First-principles data

| Formula | Symmetry | Case | Method | Result | experiment |
|---|---|---|---|---|---|
| β-cobalt monoaluminide | - | - | PET-OMat-S (machine-learned potential) | mean atomic volume 11.6 Å³/atom | - |
| breithauptite (NiSb) | P63/mmc | at 20 GPa | DFT-PBEsol | basal-plane resistivity scaling figure of merit (ρ0λ) 9.310 10⁻¹⁶ Ω m²; c-axis resistivity scaling figure of merit (ρ0λ) 10.35 10⁻¹⁶ Ω m² | - |
| B11 TiCu | - | - | DFT-PBEsol | crystallographic density Dx 6.693 g/cc; average nearest-neighbour interatomic distance 2.565 Å; a-axis length 3.079 Å; unit-cell parameter c 5.832 Å; avg. NN distance at the Cu site (14 neighbors) 2.762 Å | a = 3.118, c = 5.921 Å (θ-CuTi); TiCu (amorphous): density = 6.25 g/cm³ |
| TiAgPt2 | P-6m2 | on the lattice of TiAgAl2 | DFT (r2SCAN) | net spin moment 0.21 μB per atom | - |
| face-centered cubic platinum | - | - | vdW-DF2 | bulk elastic modulus 169 GPa | bulk modulus = 278.3 GPa (300 K) |
| ceria (CeO2) | Fm-3m | - | r2SCANh | calculated minimum direct band gap 3.168 eV | smallest direct gap = 3.37 eV (fluorite, powder, diffuse reflectance) |
| Li5Zn2 | R-3m | - | DFT (r2SCAN) | mean atomic volume 16.0 Å³/atom | - |
| titanium monoaluminide (TiAl) | P-3m1 | - | DFT (LDA) | mean density of states in a window of roughly ±0.2 eV centred on EF 0.737 states/eV per atom; average electron speed at the Fermi level 3.739 10⁵ m/s | - |